First-principles data

ScIn3S6 (space group R-3), -1% biaxial strain in the (10-10) plane
functional: DFT (PBEsol)
calculated band gap: 1.21 eV

nickel diselenide (NiSe₂) (space group No. 12), ε_biax = +1.2% in the (001) plane
functional: DFT (PBEsol)
volume per atom: 17.4 Å³ per atom
lab value: unstrained NiSe2 (Pa-3): volume 17.65 Å³/atom (diffraction)